DFT results

At the DFT (r2SCAN) level, YSc2AlN4 (space group Cm) shows a cell volume per atom of 11.6 Å³ per atom.
At the DFT-PBE level, ruthenium monosilicide (space group P63/mmc) (P = 4.5 GPa) shows a cell volume per atom of 14.0 Å³ per atom.
According to DFT-PBE, Hf2MnNi (space group P4/mmm) has a cell volume per atom of 15.9 Å³ per atom.
According to DFT-PBE, ordered Rb0.6Na0.4Br (space group I4/mmm) (+1.5% biaxial strain parallel to (001)) has a cell volume per atom of 38.7 Å³ per atom.
According to DFT-PBE, Fe3V2Sn3 (space group Ibam) has a cell volume per atom of 16.2 Å³ per atom.
According to DFT-PBEsol, YSc3AlInN6 (space group Pmm2) (-1.6% strain applied along the [100] axis) has a cell volume per atom of 11.5 Å³ per atom.
At the PBE+D3(BJ) level, ordered SnS1.5Se0.5 (space group P3m1) (P = 1 GPa) shows a cell volume per atom of 22.6 Å³ per atom.
At the DFT (LDA) level, Cd2SeTe (space group C2/m) shows a cell volume per atom of 24.3 Å³ per atom.
According to PBE+U, Na2MgNiF7 (space group Imma) has a cell volume per atom of 12.6 Å³ per atom.
According to non-SCC DFTB (tight binding), silicon dioxide (space group P213) has a cell volume per atom of 14.1 Å³ per atom. Experiment gives it a volume of 15.29 Å³/atom (diffraction).
According to DFT (r2SCAN), CoPdNiSi6 (space group P3m1) has a cell volume per atom of 13.7 Å³ per atom.
According to DFT-PBEsol, Ti2TaNbAl12 (space group Pmmm) (+2% uniaxial strain along [100]) has a cell volume per atom of 15.8 Å³ per atom.